When tetragonal PbTiO3 (space group P4mm) (-3% biaxial strain in the (001) plane, other dimensions held) is calculated with HSE06, the calculated smallest direct gap is 3.712 eV.
When Ta2TiCN2 (space group P-6m2) is calculated with PBEsol, the volume is 11 Å³ per atom.
We ran PBEsol on HfTaC2 (space group P4/nmm) (periodic 2/2 multilayer) and found that its formation energy is -0.9 eV per atom.
We ran LDA on WTiGe2Si2 (space group P4mm) and found that its volume is 14 Å³ per atom.
We ran PET-OMat-S (machine-learned potential) on Ta2MoCN2 (space group Amm2) and found that its lowest optical phonon at the zone centre (negative if imaginary) is 166.6 cm⁻¹.
When Mg2AgAuSb2 (space group P-4m2) is calculated with LAK, the calculated band gap is 0.0 eV.
When iridium (+3% biaxial strain in (001), no Poisson relaxation) is calculated with PET-MAD-S 1.6 (machine-learned potential), the energy relative to the unstrained cell is 49.38 meV/atom and the mean in-plane stress, positive in tension is 17.68 GPa.
When B2 MgAg (space group Pm-3m) is calculated with LDA, the bulk modulus is 88 GPa. Measurements on it find a bulk modulus of 64.8 GPa (beta', single crystal, 350 K, from single-crystal elastic constants).
When cadmium telluride (+1.5% biaxial strain parallel to (111)) is calculated with PET-OMat-S+D3(BJ) (machine-learned potential), the volume is 35 Å³ per atom. In the lab, unstrained CdTe (F-43m) shows a volume of 34.01 Å³/atom (diffraction).
When Mg4AgAu3Sb4 (space group P-43m) is calculated with PET-OMAD-S (machine-learned potential), the formation energy is -0.4 eV per atom.
When aluminium hydride (space group R-3c) (+1% biaxial strain parallel to (10-10)) is calculated with PBE, the energy relative to the unstrained cell is 0.472 meV/atom and the mean in-plane stress, positive in tension is 0.838 GPa.
We ran PBE on SrMg2N2 (space group P-3m1) (+1.6% biaxial strain parallel to (0001)) and found that its electron effective mass is 0.16 electron masses.
When GaBO3 (space group R-3c) (on the lattice of LuBO3) is calculated with PBEsol, the elastic constant C11 is -152.9 GPa, the elastic constant C12 is 327.3 GPa, the elastic constant C13 is -29.74 GPa, the elastic constant C33 is 96.03 GPa and the elastic constant C44 is -40.91 GPa.
When cubic lithium bismuthide is calculated with PBEsol, the lowest optical phonon at the zone centre (negative if imaginary) is 167.9 cm⁻¹, the mean lattice thermal conductivity at 300 K is 2.466 W/(m K) and the mean lattice thermal conductivity at 300 K with a single isotope of each element is 2.473 W/(m K).
We ran PET-OMAD-S (machine-learned potential) on defect chalcopyrite cadmium indium telluride and found that its elastic constant C44 is 19.52 GPa, its Poisson's ratio (Hill average) is 0.267, its longitudinal speed of sound in a polycrystal is 2.702 km/s, its transverse speed of sound in a polycrystal is 1.523 km/s and its elastic Debye temperature is 155.1 K.
We ran PBEsol on TaNbC (space group P3m1) and found that its bulk modulus is 253 GPa.